Calculated properties

| Formula | Symmetry | System | Theory | Remark | Magnetic moment per atom [μB per atom] | expt. |
|---|---|---|---|---|---|---|
| CsVMo₂O₈ | P-3m1, trigonal | - | PBE0 | - | 0.17 | - |
| MgCuNiF6 | P-31c | - | PBE+U | - | 0.33 | - |
| ScAu₂FeO₄ | C2/m, monoclinic | (001) plane strained biaxially by -0.5% | DFT-PBE | - | 0.00 | - |
| RuNiCoAl₂ | I4mm, tetragonal | - | DFT-PBE | - | 0.48 | - |
| BaSrMn₂O₆ | P-6m2, hexagonal | -2.4% strain applied along the [1-100] axis | DFT-r2SCAN | not the ground state | 0.60 | - |
| Pb3VO4F | I4/mcm | - | PBE+U | - | 0.00 | - |
| cubic CaVO₃ | Pm-3m, cubic | under 12 GPa | DFT-PBE | doubtful | 0.07 | - |
| MnCo₃ | P4/mmm, tetragonal | - | DFT-PBE | - | 2.12 | Co0.75Mn0.25 (alloy, Fm-3m): saturation moment per atom = 0.5 μB (magnetisation) |
| RuCo | R-3m, rhombohedral | - | DFT-PBE | - | 0.00 | - |
| L12 PtNi₃ | Pm-3m, cubic | keeping the PtCu₃ lattice | DFT-PBEsol | - | 0.62 | unstrained PtNi3 (Cu3Au type, Pm-3m): saturation moment per atom = 0.415 μB (0 K, ordered state) |
| Ba₃Sr₃Mn₂N₆ | P-6, hexagonal | (0001) plane strained biaxially by +4.5% | revPBE | - | 0.15 | - |
| rock-salt vanadium nitride | - | keeping the TiN lattice | DFT (LDA) | - | 0.00 | - |
| Mn₃Co₃Sn₂ | P-4m2, tetragonal | (001) plane strained biaxially by -2.4% | RPBE | - | 1.44 | - |
| Mn₂Co₅Pt₃ | P3m1, trigonal | - | DFT-PBEsol | doubtful | 0.22 | - |
| MnPtGe | P42/mmc | - | rev-vdW-DF2 | - | 1.34 | MnPtGe (P-62c): saturation moment per atom = 1.1 μB (powder, 1.8 K, SQUID magnetometry) |
| Pr2O3 | P-3m1 | -1% uniaxial strain along [0001] | MS2 | - | 0.80 | - |
| RhCo | P-6m2, hexagonal | (10-10) plane strained biaxially by -1.2% | rSCAN | - | 1.35 | - |
| Pd₅Co₃Ni₂ | Cmmm, orthorhombic | - | revPBE | - | 0.91 | - |
| La₂TiCoO₆ | Fm-3m, cubic | - | PBEsol+U | - | 0.30 | - |
| CoCuAl | Imma, orthorhombic | - | DFT-PBEsol | - | 0.29 | - |
| InVTe₄ | P-6m2, hexagonal | - | WC | - | 0.23 | - |
| BaMoP2O8 | C2/m | +0.8% biaxial strain in the (001) plane | DFT-PBEsol | - | 0.17 | - |
| Sc₆Cr₂CN | Fm-3m, cubic | - | DFT-PBE | - | 0.98 | - |
| TiVO4 | I-4m2 | - | DFT-PBE | - | 0.17 | - |